Calculated properties

Task: estimate the HSE06+D3 result for CuSiPS (R3m).
Answer: volume per atom 17 Å³/atom

Task: estimate the DFT-r2SCAN result for a (1 3 1) slab of Nb$_{5}$In (Cmmm).
Answer: vacuum work function 4.5 eV

In the lab, Co3Sn2 (NiAs type, P63/mmc) shows a formation enthalpy of -56.4 kJ/mol (298 K).
Q: What does DFT-r2SCAN give for α-Co$_{3}$Sn$_{2}$?
A: The formation energy from the elements is 0.1 eV/atom.

Task: estimate the DFT-r2SCAN result for a (0 0 1) slab of scheelite-type ScVO$_{4}$.
Answer: ionisation energy 8.1 eV

Q: What does r2SCAN+rVV10 give for a (01$\bar{1}$1) slab of Bi$_{4}$Ga$_{2}$S$_{9}$ (P$\bar{3}$c1)?
A: The surface energy σ is 0.3 J m-2.

When BeF2 (P3121) is measured, the volume is 11.21 Å³/atom (100 K, diffraction).
Q: What does r2SCAN0 give for alpha-quartz-type BeF$_{2}$?
A: The volume per atom is 11 Å³/atom.

Task: estimate the the Boltzmann equation for a metal (r2SCAN, scaled by Ziman's formula, with PBEsol's spin-orbit correction) result for Pt$_{3}$Cu$_{4}$Zn (Pmmm) (spin-orbit: if heavy).
Answer: Ziman resistivity ρ$_{e}$-ph at T = 77 K (r²SCAN plus SOC correction, if any) 1.28 μΩ·cm

Q: What does r2SCAN+U+rVV10 give for LiAlTiO$_{4}$ (Imma)?
A: The formation energy from the elements is -3.1 eV/atom.

Task: estimate the DFT-r2SCAN result for the (010) surface of Sc3Se4 (Cmmm).
Answer: surface energy σ 0.5 J m-2

Q: What does GW (G₀W₀@r2SCAN) give for Ca2Ti3O8 (C2/m)?
A: The calculated bandgap energy is 4.9 eV.

Q: What does an optimally tuned hybrid with spin-orbit coupling give for tetragonal MgCu2SiTe4 (No. 121)?
A: The calculated bandgap energy is 1.8 eV.

Q: What does r2SCAN+U give for α-NiMoO$_{4}$ (C2/m)?
A: The volume per atom is 12 Å³/atom.

Task: estimate the QSGW with the vertex result for LiCaBi (Pnma).
Answer: vertex-corrected QSGW band gap 1.43 eV and vertex-corrected QSGW direct band gap 1.46 eV

Task: estimate the r2SCAN+DMFT at 600 K with a fixed double counting result for MnFe$_{4}$Si$_{3}$ (Amm2).
Answer: light transmittance τ$_{v}$ (metal film, thickness 10 nm, DMFT) 31 %, PM-phase bandgap E$_{g}$ in the DMFT calculation of optical spectra 0.0 eV, conductivity spectral weight from 0 to 0.5 eV in DMFT, normalised to its band-theory value 97 %, DMFT absorption coefficient at 5000 nm 21.7 per μm, DMFT reflectance at 5000 nm 80 % and flat-surface solar absorptivity calculated by DMFT 48.8 %

Task: estimate the perturbation theory (r2SCAN) result for ordered Cd$_{0.25}$Zn$_{0.75}$S (I$\bar{4}$2m) (temperature: 900, bands: hse06, carriers: holes, doping: 19).
Answer: ε$_{∞}$ (AMSET input) 5.5

Q: What does DFT-PBEsol give for Li8CaZn4 (I4/mmm)?
A: The bulk resistivity at room temperature is 14 μΩ·cm.

Task: estimate the DFT-r2SCAN result for MnFe$_{4}$Ge$_{3}$ (Pm).
Answer: formation energy from the elements 0.0 eV/atom

Task: estimate the DFT-r2SCAN result for orthorhombic perovskite YCoO$_{3}$.
Answer: volume per atom 10 Å³/atom

Task: estimate the r2SCAN+rVV10 result for Ag$_{2}$CdSnTe$_{3}$Se (Cm).
Answer: theoretical density 5.94 g/cm3, E$_{hull}$ (compound itself excluded from the hull) 44 meV/atom and E$_{coh}$ per atom 2.93 eV/atom

Q: What does DFT-r2SCAN give for the (021) surface of Ag2SiSe3 (Cc)?
A: The surface energy σ is 0.3 J m-2.

Q: What does r2SCAN, of the electrons alone, at long wavelengths give for ScAlO$_{3}$ (R$\bar{3}$)?
A: The linear birefringence is 0.051 and the refractive index is 1.960.

Task: estimate the r2SCANh result for NdBi$_{3}$O$_{6}$ (R3).
Answer: formation energy from the elements -1.8 eV/atom

Task: estimate the DFT-r2SCAN result for the (100) surface of Mg4Rh7As6 (Im-3m).
Answer: surface energy σ 1.4 J m-2

Task: estimate the r2SCANh result for Ag$_{2}$BeGeSe$_{4}$ (I$\bar{4}$).
Answer: static relative permittivity 10